Calculated properties

Task: estimate the r2SCAN result for Fe₆ZnGe in P4/mmm (+1.6% biaxial strain in the (001) plane, other dimensions held).
Answer: mean NN distance 2.587 Å, d_min(Ge–first shell) 2.595 Å and distance from Ge to its farthest first-shell neighbor 2.616 Å

Task: estimate the PBEsol result for weberite-type La₃TaO₇ (-3% uniaxial strain along [010], other dimensions held).
Answer: ΔE vs. the undeformed cell 7.618 meV atom⁻¹ and uniaxial tensile stress (negative in compression) -5.702 GPa

Task: estimate the DD-RSH-CAM result for tin(II) iodide (SnI₂) in P3m1 (+2.25% shear strain between [0001] and [1-100]).
Answer: calculated E_gap 2.62 eV
Experiment gives SnI2 (C2/m) an optical gap of 2.57 eV (the direct exciton band, at 13 K, by polarised reflectivity, on a single crystal).

Q: What does PET-MAD-S 1.6 (machine-learned potential) give for ScRhPtAu in Pmmm?
A: The Voigt–Reuss–Hill shear modulus is 77.31 GPa, the modulus of elasticity (Hill average) is 201.6 GPa, the Poisson's ratio (Hill) is 0.304, the longitudinal sound speed in the polycrystalline material is 4.418 km/s, the v_t (polycrystal) is 2.346 km/s and the θ_D from elastic constants is 310.0 K.

Q: What does PBEsol give for IrCoCu2Al4 in Cmm2?
A: The θ_D from elastic constants is 492.9 K.

Task: estimate the PBEsol+SOC result for MgY₂Ag in Fm3̄m.
Answer: mean atomic volume 24.6 Å³/atom

Q: What does r2SCAN give for NiCuAg3 in Cm (at 16 GPa)?
A: The length of lattice vector a is 8.308 Å, the lattice parameter b is 3.794 Å, the c is 5.827 Å, the theoretical density is 11.08 g cm⁻³, the mean NN distance is 2.594 Å and the d_min(Ni–first shell) is 2.587 Å.

Task: estimate the AM05 result for SnSi₂ in I4₁/amd (+0.8% biaxial strain in the (110) plane).
Answer: calculated E_gap 0.00 eV